DFT results

According to LDA, ordered Sn0.5Si0.5C (space group P6_3mc, #186) (shear strain of +4.5% between the [1-100] and [0001] directions) has a calculated band gap of 1.03 eV.
According to GW (G₀W₀@PBE), LiNbO3-type MgSiO3 has a calculated band gap of 8.22 eV. Experimentally, MgSiO3 (enstatite, Pbca) has a band gap of 8.8 eV (300 K, normal-incidence specular reflectance).
According to WC, ordered Sn0.125Si0.875 (space group R3, #146) (under 6 GPa) has a calculated band gap of 0.00 eV.
At the GGA-PBEsol level, Hf6C5 (space group C2/m, #12) (biaxially strained by +1.6% in the (001) plane) shows a calculated band gap of 0.00 eV.
According to HSE06@PBE, YInB2N4 (space group Cm, #8) has a calculated band gap of 1.86 eV.
According to GGA-PBEsol, BaSrZr2O6 (space group Fm-3m) (+1.6% biaxial strain in the (111) plane, other dimensions held) has a calculated band gap of 3.04 eV.
At the HSE06 level, a two-dimensional (2D) nanosheet of ordered ZrS0.5Se1.5 shows a calculated band gap of 1.06 eV.
At the r²SCAN level, GaAlO3 (space group R-3, #148) shows a calculated band gap of 4.48 eV. Measurements on GaAlO3 (alloy, R-3c) find a band gap of 6.45 eV (film, XPS energy-loss onset).
At the HSE06 level, Sr2PbSn3O9 (space group P4/mmm, #123) (under 4.5 GPa) shows a calculated band gap of 3.45 eV.
According to WC, ordered W0.4Mo0.6N (space group P-6m2, #187) (biaxially strained by +1.6% in the (0001) plane) has a calculated band gap of 0.00 eV.
According to WC, ordered In0.8Ga0.2As (space group R3m, #160) (constrained to the In4GaSb5 lattice) has a calculated band gap of 0.00 eV. Measurements on In0.8Ga0.2As (alloy, zinc blende, F-43m) find a band gap of 0.51 eV (film, 300 K, photoluminescence).
According to GGA-PBEsol, Cs2AgBiBr6 (space group P4/mmm) (P4/mmm order with 67% unlike pairs) (remark: doubtful: the gap is so narrow that the bands may be crossed or inverted) has a calculated band gap of 0.05 eV. Experiment gives Cs2AgBiBr6 (cubic) a band gap of 1.95 eV.